First-principles data

[HSEsol] wolframite-type magnesium tungsten oxide (#13): clamped-ion dielectric permittivity ε(∞) = 3.94
[r²SCAN+D3] NaCl-type sodium bromide: cell length a = 5.887 Å [lab value: a = 5.973 Å (rock salt)]
[LAK] In1 Na1 O6 Te2 (#61): computed band gap = 3.7 eV
[B3LYP] B2 thallous bromide: ΘD = 89.3 K [lab value: Debye temperature = 115 K (from elastic constants)]
[PBE+D3] C15 NbCo2: average volume per atom = 12 Å³/atom [lab value: volume = 12.95 Å³/atom (diffraction)]
[HSE06] Ba2 In1 Se5 Y1 (#36): average volume per atom = 30 Å³/atom [lab value: volume = 29.37 Å³/atom (153 K, diffraction)]
[vdW-DF-cx] orthorhombic palladium diselenide (#61): average volume per atom = 20 Å³/atom [lab value: volume = 21.20 Å³/atom (diffraction)]
[r²SCAN+rVV10] Fe1 Ge3 K2 Se8 (#4) (remark: in its own antiferromagnetic order): net magnetization = 0.0 μB/atom